cobalt boride (Co2B3) (space group P63/mmc) was studied in DFT-PBEsol, where its volume per atom equals 7.9 Å³ per atom.
Zr2CuAsP (space group P3m1) (at 5 GPa) was studied in DFT-PBEsol, where its volume per atom equals 16.2 Å³ per atom.
La4Y2Si3Se3 (space group C2/m) was studied in DFT-PBEsol, where its volume per atom equals 26.9 Å³ per atom.
HgCd3Se3Te (space group P3m1) was studied in DFT-r2SCAN, where its volume per atom equals 30.5 Å³ per atom.
Ni2W2S3Se5 (space group P3m1) was studied in rev-vdW-DF2, where its volume per atom equals 18.7 Å³ per atom.
PN2Cl5 (space group P1) was studied in HSE06+D3, where its volume per atom equals 28.9 Å³ per atom.
Within rVV10, Bi2AlSbTe6 (space group Pm) is found to have a volume per atom of 33.7 Å³ per atom.
Within PET-OMat-S (machine-learned potential), vanadium indium oxide (V2InO6) (space group C2/m) (biaxially strained by +0.75% in the (001) plane) is found to have a volume per atom of 12.1 Å³ per atom.
In3BN2P2 (space group P3m1) was studied in TM, where its volume per atom equals 16.8 Å³ per atom.
sodium silver gold telluride (Na2AgAuTe2) (space group P-6m2) was studied in DFT-HSE06, where its volume per atom equals 27.0 Å³ per atom.
intermetallic Co3Pt5 (space group P4/mmm) was studied in EAM (force field), where its volume per atom equals 13.4 Å³ per atom.
lithium barium bismuth oxide (LiBa4Bi3O12) (space group Im-3m) (under uniaxial strain of -2% in the [111] direction) was studied in DFT-HSE06, where its volume per atom equals 15.1 Å³ per atom.
Within MACE-MPA-0 (machine-learned potential), MgGa2GeO6 (space group R-3) is found to have a volume per atom of 10.8 Å³ per atom.
copper zinc gallium telluride (Cu2ZnGaTe4) (space group I-4) was studied in SevenNet-l3i5 (machine-learned potential), where its volume per atom equals 27.9 Å³ per atom.
C4O2Se4 (space group P21/c) (biaxially strained by +1.5% in the (010) plane) was studied in rVV10, where its volume per atom equals 19.2 Å³ per atom.
Within r2SCAN+D4, AgBC4P4 (space group P-43m) is found to have a volume per atom of 26.9 Å³ per atom.
Within MACE-MPA-0+D3(BJ) (machine-learned potential), magnesium tin oxide (MgSn5O6) (space group P4mm) is found to have a volume per atom of 17.9 Å³ per atom.
iron silicide (Fe5Si7) (space group I4mm) (biaxially strained by -3% in the (001) plane) was studied in SevenNet-l3i5 (machine-learned potential), where its volume per atom equals 12.4 Å³ per atom.
hexagonal Sb2Te (space group P-3m1) was studied in HSE06+D3(BJ), where its volume per atom equals 29.6 Å³ per atom.
Within PET-MAD-S 1.6 (machine-learned potential), Ga2TeSe4 (space group I4/m) (under uniaxial strain of +1% in the [001] direction) is found to have a volume per atom of 27.0 Å³ per atom.
Within DFT-r2SCAN, Pb5CdSe3Te3 (space group P3m1) is found to have a volume per atom of 30.9 Å³ per atom.
molybdenum cobalt boride (Mo2CoB2) (space group Immm) was studied in DFT-PBEsol, where its volume per atom equals 10.0 Å³ per atom.
Within SevenNet-0 (machine-learned potential), hafnium manganese arsenide (HfMn2As2) (space group I4/mmm) (remark: doubtful: it relaxed to a cell whose proportions differ from the given one's by over 8%) is found to have a volume per atom of 15.2 Å³ per atom.
KNa2Pb2Cl8 (space group P-1) was studied in DFT-r2SCAN, where its volume per atom equals 30.5 Å³ per atom.
Within DFT-r2SCAN, W2Fe6SiGe3 (space group I4mm) is found to have a volume per atom of 11.7 Å³ per atom.
Pt2SiSn (space group Fdd2) was studied in DFT-r2SCAN, where its volume per atom equals 17.8 Å³ per atom.
intermetallic WCo3 (space group P-6m2) was studied in rVV10, where its volume per atom equals 12.6 Å³ per atom. Measurements on WCo3 (P63/mmc) find a volume of 11.69 Å³/atom (diffraction).
cesium lithium zirconium fluoride (CsLiZrF6) (space group P312) (biaxially strained by +3% in the (0001) plane) was studied in DFT-r2SCAN, where its volume per atom equals 19.1 Å³ per atom.
Within DFT-r2SCAN, USi3 (space group Pm-3m) is found to have a volume per atom of 16.1 Å³ per atom. As measured, it has a volume of 16.44 Å³/atom (diffraction).
Sb2PTe3 (space group Cm) (under uniaxial strain of +1% in the [001] direction) was studied in r2SCAN+D3(BJ) (remark: doubtful: the cells may differ in a second way, such as a distortion that only some of them made, so their differences needn't come from the stated change), where its volume per atom equals 30.2 Å³ per atom.
TiRuPt2Si5 (space group P3m1) (-1.5% uniaxial strain along [0001]) was studied in DFT-r2SCAN, where its volume per atom equals 15.8 Å³ per atom.
La4AuAg2Ga (space group R-3m) was studied in DFT-r2SCAN, where its volume per atom equals 27.2 Å³ per atom.